First-principles data

Task: estimate the DFT (LDA) result for hexagonal close-packed Re ((0001)-plane biaxial strain: +1.5%, cell clamped out of plane) (remark: doubtful).
Answer: avg. Fermi velocity vF 4.873 10⁵ m/s

Q: What does PET-MAD-S 1.6 (machine-learned potential) give for PdTe2 (Pa-3, #205)?
A: The V/N is 25.3 A^3/atom.
As measured, PdTe2 (P-3m1) has a volume of 23.90 Å³/atom (113 K, diffraction).

Task: estimate the DFT-PBEsol result for GaFe3Ta2 (P6_3/mmc, #194).
Answer: calculated band-gap energy 0.00 eV

Task: estimate the PBE+D3(BJ) result for Al3B5As8 (Pm, #6) (at 1.5 GPa).
Answer: longest As bond length in the first coordination shell 2.177 angstrom and volume change -1.880 %